DFT results

crystal, space group, system, functional, remark, result, observed
LuHf2Pt3Sn2Bi, Imm2, (010) slab, r2SCAN meta-GGA, -, surface energy 1.65 J/m2, -
ZrIr, Cmcm, -, r2SCAN meta-GGA, -, energy of formation -0.94 eV/atom, -
TaNb8C3P5SBr, P3m1, -, r²SCAN+D4, -, energy of formation -1.00 eV/atom, -
Cs3Pd2, R-3, (0001) surface, r2SCAN meta-GGA, -, surface energy 0.13 J/m2, -
MgZrN2, I4_1/amd, -, HSE06 hybrid DFT, -, calculated band gap 1.60 eV, -
WRuPd, R-3m, -, DFT (PBEsol), -, density 14.95 g/cm³; energy above competing phases 80 meV/atom; states at Fermi level 0.65 per eV per atom, -
Ag5Al, P-62m, (0001) slab, the study of adsorption in HSE06 (starting from r²SCAN's structures), on one of two sides that nearly tie, adsorption energy of CO by HSE06 -0.15 eV; adsorption energy of H less that of CO by HSE06 0.06 eV, -
HgIn3Ge3SbO14, R-3m, vacancy on the O sublattice (VO), a hydrogen-like model (on r²SCAN's band mass), a hydrogen-like estimate, "defect's donor level by HSE06, below the conduction-band bottom 0.00 eV; distance of the anion vacancy's deepest level from a band edge, by HSE06 0.02 eV", -
LiLa2AgTe4, P-4, -, HSE06 hybrid DFT, -, calculated least direct gap 1.77 eV, -
Ni3In2Sb, P3m1, -, r2SCAN meta-GGA, -, shear modulus 53 GPa; Young's modulus 138 GPa, -
FeW4(N3)23NF, P1, -, r²SCAN+rVV10, the magnetic order is undecided, net moment 0.07 μB/atom, -
Cu2SiSe2S, Cc, -, HSE06 hybrid DFT, -, calculated band gap 1.74 eV, -
Tl2TiO3, Pnma, -, r²SCAN+rVV10, -, binding energy of a hydrogen-like donor 38.8 meV; orbital radius of a hydrogen-like donor 13.0 Å; static permittivity that screens a point charge 14.3, -
Ba4Hf2C2O7, P4/nmm, -, r2SCAN meta-GGA, -, density 6.49 g/cm³; energy above competing phases 54 meV/atom; cohesive energy 6.53 eV/atom, -
Hf5Re3Hg3, I4mm, -, r2SCAN meta-GGA, -, shear modulus 63 GPa; Young's modulus 165 GPa, -
YZrAl, I4/mmm, -, r2SCAN meta-GGA, -, bulk modulus 70 GPa, -
NaBa4B3N6, Im-3m, -, DFT (PBEsol), -, calculated band gap 2.08 eV, -
NiO, Fm-3m, -, r²SCAN+rVV10, -, energy of formation -1.21 eV/atom, formation enthalpy = -244.35 kJ/mol (298 K)
VFeRuAl, F-43m, -, r2SCAN meta-GGA, -, bulk modulus 245 GPa, -
KNaSr3Ir8Si8, I4mm, -, r2SCAN meta-GGA, -, net moment 0.00 μB/atom, -
BaLaRuGeO, P4/nmm, -, r2SCAN meta-GGA, -, volume 22.3 Å³/atom, -
Ca3P2, C2/m, -, r2SCAN meta-GGA, -, calculated band gap 2.06 eV, -
YSc15SnSi15O56, P1, -, HSE06 hybrid DFT, -, calculated band gap 5.66 eV, -
WTeS, Cmc21, -, r²SCAN+rVV10, -, volume 21.8 Å³/atom, -
SnSi9, P-1, -, HSE06 hybrid DFT, -, calculated least direct gap 1.17 eV; calculated band gap with spin-orbit coupling 1.03 eV, -
BaNb8O14, Pbam, -, HSE06 with spin-orbit coupling, -, excess of the least direct gap over the band gap by HSE06 with spin-orbit coupling 0.00 eV; narrowing of HSE06's band gap by spin-orbit coupling 0.00 eV, -
Y2O3, R-3c, -, r2SCAN meta-GGA, -, density 5.15 g/cm³; energy above competing phases 50 meV/atom; cohesive energy 7.17 eV/atom, "Y2O3 (cubic, Ia-3): density = 5.033 g/cm³, cohesive energy = 7.27 eV per atom (atomization enthalpy at 298 K, thermochemical cycle)"
LiSrNi, P-62m, -, r2SCAN meta-GGA, -, net moment 0.00 μB/atom, -
Ca2Sc8Pt9, P4/mmm, -, r2SCAN meta-GGA, -, density 9.97 g/cm³; energy above competing phases 33 meV/atom; cohesive energy 5.81 eV/atom; states at Fermi level 0.54 per eV per atom, -
delafossite AgAlO2, R-3m, -, an optimally tuned hybrid with spin-orbit coupling, -, calculated band gap 3.49 eV, "band gap = 3.2 eV (3-layer polytype, powder, diffuse reflectance)"
Hf3Ti3C2N3, Cm, (021) slab, r2SCAN meta-GGA, -, surface energy 2.37 J/m2, -
FeIn15P16, I-43m, -, r²SCAN+rVV10, -, energy of formation -0.31 eV/atom, -